Volume: theory against experiment

EuAgP4O12 (P21/c). In the lab it is 13.16 Å³/atom (298 K, diffraction). Calculations give 13.06 Å³/atom with r²SCAN.

vacancy-ordered double perovskite Cs2ZrCl6. Measurements give 31.50 Å³/atom (diffraction) and 31.31 Å³/atom (diffraction). Calculations give 33.69 Å³/atom with HSE, 34.68 Å³/atom with GGA-PBE and 32.03 Å³/atom with r²SCAN.

C5H7N2O3PZn (P21/c). Experiment gives 10.29 Å³/atom (293 K, diffraction). Calculations give 9.65 Å³/atom with r2SCAN+rVV10.

C4H10N8NiS2 (C2/c). Measurements give 9.91 Å³/atom (295 K, diffraction). Calculations give 9.49 Å³/atom with r2SCAN+rVV10.

cubic Laves phase LaRh2. Measurements give 18.63 Å³/atom (diffraction) and 18.49 Å³/atom (diffraction). Calculations give 17.7 Å³/atom with DFT-LDA, 18.44 Å³/atom with PBE0 and 18.43 Å³/atom with HSE.

Ni3S2 (R32). In the lab it is 13.60 Å³/atom (diffraction) and 13.50 Å³/atom (diffraction). Calculations give 12.85 Å³/atom with GGA-PBEsol, 12.46 Å³/atom with DFT-LDA and 13.07 Å³/atom with PBE0.

ilmenite-type MnSnO3 (R-3). In the lab it is 12.02 Å³/atom (diffraction). Calculations give 11.94 Å³/atom with GGA-PBEsol, 12.03 Å³/atom with HSE and 12.42 Å³/atom with GGA-PBE.

YbAlB4 (Pbam). In the lab it is 9.93 Å³/atom (298 K, diffraction). Calculations give 9.72 Å³/atom with GGA-PBEsol and 9.9 Å³/atom with r²SCAN.

Rb2W3O9(TeO3) (P31c). Experiment gives 15.46 Å³/atom (diffraction). Calculations give 15.35 Å³/atom with r2SCAN+rVV10 and 15.73 Å³/atom with r²SCAN.

C5H6O6U (P21/c). Experiment gives 11.03 Å³/atom (298 K, diffraction). Calculations give 10.44 Å³/atom with r2SCAN+rVV10.

C2Cl2FNS (P212121). In the lab it is 20.56 Å³/atom (193 K, diffraction). Calculations give 19.71 Å³/atom with r2SCAN+D3(BJ), 19.25 Å³/atom with rVV10 and 19.84 Å³/atom with r2SCAN+D4.

Be(H2PO2)2 (P41212). Experiment gives 11.45 Å³/atom (293 K, diffraction). Calculations give 10.8 Å³/atom with r2SCAN+rVV10.